First-principles data

Q: What does r2SCAN give for SrAg2Zn (Pnma, no. 62)?
A: The atomic volume is 22 Å³/atom.

Q: What does r²SCAN+U give for Tb2CuB8O16 (P21/c, no. 14)?
A: The atomic volume is 10 Å³/atom.
Experiment gives it a volume of 9.87 Å³/atom (diffraction).

Q: What does r2SCAN give for Sr2Rh2As2N (C2/m, no. 12)?
A: The atomic volume is 20 Å³/atom.

Q: What does r²SCAN+rVV10 give for Ra4AsI5 (Immm, no. 71)?
A: The atomic volume is 49 Å³/atom.

Q: What does r2SCAN give for RuCuZn6 (Cmmm, no. 65)?
A: The atomic volume is 13 Å³/atom.

Task: estimate the r²SCAN+rVV10 result for (NH4)2SnF6 (P-3m1, no. 164).
Answer: atomic volume 8 Å³/atom

Task: estimate the r2SCAN result for Y4Pt3Cu (Pm, no. 6).
Answer: atomic volume 22 Å³/atom

Task: estimate the r²SCAN+rVV10 result for Fr4HgP2 (R-3m, no. 166).
Answer: atomic volume 46 Å³/atom

Q: What does r²SCAN+rVV10 give for FeV2Se5 (Cmcm, no. 63)?
A: The atomic volume is 21 Å³/atom.

Q: What does r2SCAN give for Ba2ZnSi (P21/m, no. 11)?
A: The atomic volume is 34 Å³/atom.

Q: What does r²SCAN+rVV10 give for RbGdZnTe3 (Cmcm, no. 63)?
A: The atomic volume is 34 Å³/atom.

Q: What does r²SCAN+rVV10 give for LiIn2PaSe4 (P2/m, no. 10)?
A: The atomic volume is 27 Å³/atom.

Q: What does r2SCAN give for Ti2Co2PdAl5 (P4/mbm, no. 127)?
A: The atomic volume is 14 Å³/atom.

Task: estimate the r2SCAN result for Mg5Zr (P-1, no. 2).
Answer: atomic volume 22 Å³/atom

Q: What does r2SCAN give for Sr4Zn3Ge (Pmm2, no. 25)?
A: The atomic volume is 31 Å³/atom.

Task: estimate the r2SCAN result for La2Pt4Zn3In (P-4m2, no. 115).
Answer: atomic volume 20 Å³/atom

Q: What does r2SCAN give for Cs2IF7 (C2/c)?
A: The atomic volume is 19 Å³/atom.

Task: estimate the r²SCAN+rVV10 result for Li3Nd2SmTe6 (C2/m).
Answer: atomic volume 30 Å³/atom

Q: What does r2SCAN give for Ca2BN2Br (R-3m)?
A: The atomic volume is 19 Å³/atom.

Task: estimate the r²SCAN+U result for TbYCr2O8 (F222).
Answer: atomic volume 13 Å³/atom

Task: estimate the r2SCAN result for La3Cu4Si4 (Immm, no. 71).
Answer: atomic volume 19 Å³/atom

Task: estimate the r²SCAN+rVV10 result for PH2F3 (Cmc21, no. 36).
Answer: atomic volume 11 Å³/atom

Task: estimate the r2SCAN result for La2Pd3Si2 (C2/m, no. 12).
Answer: atomic volume 20 Å³/atom

Task: estimate the r²SCAN+rVV10 result for Cs3Pm2DySe6 (C2/m, no. 12).
Answer: atomic volume 33 Å³/atom

Q: What does r²SCAN+U+rVV10 give for K6VBr8 (Fm-3m, no. 225)?
A: The atomic volume is 36 Å³/atom.

Task: estimate the r2SCAN result for Ta3W (P2/m, no. 10).
Answer: atomic volume 17 Å³/atom

Task: estimate the r²SCAN+rVV10 result for Na2Sc2UTe6 (C2/m, no. 12).
Answer: atomic volume 32 Å³/atom

Q: What does r2SCAN give for Zr2TiAu (P42/mmc, no. 131)?
A: The atomic volume is 20 Å³/atom.

Task: estimate the r2SCAN result for La5Ga2Ge (I4/mcm).
Answer: atomic volume 29 Å³/atom

Task: estimate the r²SCAN+U result for Zn2NiF6 (C2/m, no. 12).
Answer: atomic volume 12 Å³/atom

Task: estimate the r2SCAN result for Fe5RhIr2 (I4/mmm, no. 139).
Answer: atomic volume 13 Å³/atom

Q: What does r²SCAN+U give for CoV3O8 (P1, no. 1)?
A: The atomic volume is 12 Å³/atom.